Within RPBE, a neutral Co-on-Li antisite in LiScCoH5 in P4/nmm (32-atom cell, from the pure elements) (remark: doubtful: it includes the strain energy of another functional's geometry) is found to have a defect formation energy of 2.55 eV.

Within SevenNet-0 (machine-learned potential), CoAuIn2 in Cmmm is found to have a volume of 20.5 Å³/atom.

Ti_Zr in a sheet of HfZrN2Cl2 (substitution level 1/4) was studied in GGA-PBEsol (remark: doubtful), where its ionization energy equals 6.81 eV.

Cs3KTa2Cl12 in P-4m2 was studied in PET-OMat-S (machine-learned potential), where its highest zone-centre vibration of the computed cell equals 321.3 cm⁻¹ and its energy of mixing from Cs2TaCl6 and K2TaCl6 in the Fm-3m structure equals 3.004 meV/atom.

A sheet of α-GeSe in Pnma (2 layers) was studied in PBE0@PBE, where its calculated smallest direct gap equals 2.128 eV. When GeSe (Pnma) is measured, the smallest direct gap is 1.52 eV (nanostructure, 4 layers, diffuse reflectance).

Within PET-OMat-S (machine-learned potential), neutral v_Te in Zn2SeTe in P-4m2 (32-atom supercell, referenced to the pure elements) is found to have a defect formation energy of 2.69 eV.

MoWReS6 in Cm was studied in PBE+D3(BJ), where its calculated band gap equals 0.00 eV.

Within LDA, C_N (site 1 of 3) in Al2NP in P3m1 (substitution level 1/9) is found to have a substitution energy of 3.09 eV.

Within r²SCAN, As substituting for Ge in GeSi4C in P3m1 (1 in 4) is found to have a substitution energy of 0.32 eV.

Within GGA-PBE, a (11-20) slab of Cd2ZnS2Se in P3m1 (8.3 Å thick layer) is found to have an ionization energy of 5.88 eV.

Within GGA-PBE, a (10-11) slab of NiAl4 in R-3m (7.3 Å thick layer) is found to have a mean distance to the nearest neighbour of 2.508 Å, a distance between the film's outermost nuclei of 6.492 Å and a shortest distance between two atoms of 2.391 Å.

Within GGA-PBEsol, a (010) slab of M'-yttrium tantalate (16.3 Å thick layer) is found to have a surface energy of 0.74 J/m2.

A (010) slab of W4Mo in Fmmm (6.7 Å thick layer) was studied in SevenNet-l3i5 (machine-learned potential), where its surface energy equals 3.02 J/m2.

A (001) slab of Sn4Ge3 in C2/m (12.3 Å thick layer) was studied in GGA-PBE, where its density of states within about 0.2 eV of the Fermi level equals 0.428 states/eV per atom.

Within GGA-PBE, a (11-20) slab of In4GaAs2Sb3 in R3m (4.4 Å thick layer) is found to have an ionization energy of 4.80 eV.

W3MoSe4Te3S in Pm was studied in PBE+D3(BJ), where its volume equals 21.1 Å³/atom.